DFT results

At the DFT (PBEsol) level, Cu2ZnGeS4 (Ama2) shows an average electron effective mass of 0.11 m_e.
At the r2SCAN+D3(BJ) level, Al2GeSe (I-42d) (-1.6% biaxial strain in the (001) plane) shows an average electron effective mass of 0.33 m_e.
At the r2SCAN+rVV10 level, LiCdBN2 (I-4m2) shows an average electron effective mass of 0.45 m_e.
At the DFT (r2SCAN) level, Ca4Mg2As2BiSb (Cm) shows an average electron effective mass of 0.33 m_e.
At the DFT (LDA) level, C3H6N8 (P-1) (under an applied pressure of 3 GPa) shows an average electron effective mass of 4.37 m_e.
At the N12-SX level, ordered KAlS1.5Te0.5 (C2) (constrained to the Ag2Al2S3Te lattice) shows an average electron effective mass of 0.53 m_e.
Experimentally, unstrained In2O3 (Ia-3) has an electron mass of 0.3 m_e (crystalline). At the DFT (r2SCAN) level, corundum-type In2O3 (R-3c) (uniaxial [1-100] strain of -4.5%, laterally clamped) shows an average electron effective mass of 0.21 m_e.
According to DFT (r2SCAN), ordered In0.2Ga0.4Al0.4P (C2221) has an average electron effective mass of 0.36 m_e.
At the r2SCAN+rVV10 level, SrB2F8 (P-3m1) shows an average electron effective mass of 0.70 m_e.
According to rev-vdW-DF2, Ga3AlTeSe3 (P3m1) (at 3 GPa) has an average electron effective mass of 0.37 m_e.
According to LMBJ, BaHfSb2O8 (C2/m) (+0.75% equibiaxial strain in (001)) (remark: doubtful) has an average electron effective mass of 0.68 m_e.
At the DFT (r2SCAN) level, BiO2 (C2/c) (-1.5% equibiaxial strain in (100)) shows an average electron effective mass of 0.68 m_e.
In the lab, In0.5Ga0.5P (alloy, F-43m) shows an electron mass of 0.092 m_e (film, optically detected cyclotron resonance). At the AM05 level, ordered In0.5Ga0.5P (P3m1) (+0.75% equibiaxial strain in (0001)) shows an average electron effective mass of 0.09 m_e.
According to DFT (LDA), LiZn2AlSe4 (I-4) has an average electron effective mass of 0.16 m_e.
At the DFT (PBEsol) level, ordered In0.2Ga0.2Al0.6Sb (Cm) (+1.6% equibiaxial strain in (001)) shows an average electron effective mass of 0.04 m_e.
According to hybrid DFT (HSE06), HfSn3S7Se (R3m) (-1.6% biaxial strain in the (0001) plane) has an average electron effective mass of 0.39 m_e.
At the rev-vdW-DF2 level, ordered GaSe0.75S0.25 (Cm) (strained +2.25% in shear between [010] and [100]) shows an average electron effective mass of 0.12 m_e.
At the rev-vdW-DF2 level, SiTe (Cmc21) (+1.5% uniaxial strain along [001], other dimensions held) shows an average electron effective mass of 0.21 m_e.
At the MS2 level, Ge4RuP4 (P1) (-0.75% uniaxial strain parallel to [100]) shows an average electron effective mass of 0.26 m_e.
According to HSE03, Li2CdSiSe3Te (Cm) has an average electron effective mass of 0.20 m_e.
According to r2SCAN+rVV10, HfSn2PtSe8 (P2/m) has an average electron effective mass of 0.48 m_e.
At the DFT (PBEsol) level, β-CuCNS (R3m) (-1.6% uniaxial strain along [11-20]) (remark: doubtful) shows an average electron effective mass of 1.39 m_e.
At the AM05 level, BeCd3S4 (I-42m) (+1% uniaxial strain parallel to [110]) shows an average electron effective mass of 0.18 m_e.
According to DFT (PBEsol), Zn2Sb2O7 (C2/m) (-1.2% uniaxial strain parallel to [001]) has an average electron effective mass of 0.26 m_e.
At the vdW-DF2 level, ordered In0.8Al0.2P0.6Sb0.2As0.2 (Cc) (P1-type order, 100% pairs of dissimilar atoms) (remark: doubtful: the gap is so narrow that the bands may be inverted) shows an average electron effective mass of 0.03 m_e.
At the vdW-DF-cx level, RuBi4Br2 (I4/m) (remark: doubtful: the cell's symmetry or starting geometry may have kept it from a lower structure) shows an average electron effective mass of 0.58 m_e.
At the r2SCAN+D3(BJ) level, SbF5 (I4/m) shows an average electron effective mass of 0.81 m_e.
At the DFT (PBEsol) level, MgBe2S3 (Cc) shows an average electron effective mass of 0.40 m_e.
At the DFT (r2SCAN) level, Cd5SnS5Se (Cm) shows an average electron effective mass of 0.37 m_e.
At the DFT (PBEsol) level, ordered Mg0.375Cd0.25Zn0.375O (Cm) (under an applied pressure of 12 GPa) shows an average electron effective mass of 0.22 m_e.
According to rev-vdW-DF2+U, C10H22MnN4O16P4 (P-1) (at 5 GPa) (remark: doubtful) has an average electron effective mass of 6.79 m_e.
At the DFT (PBEsol) level, Mn2GeSe4 (I-42m) (-2.4% uniaxial strain parallel to [001]) shows an average electron effective mass of 0.87 m_e.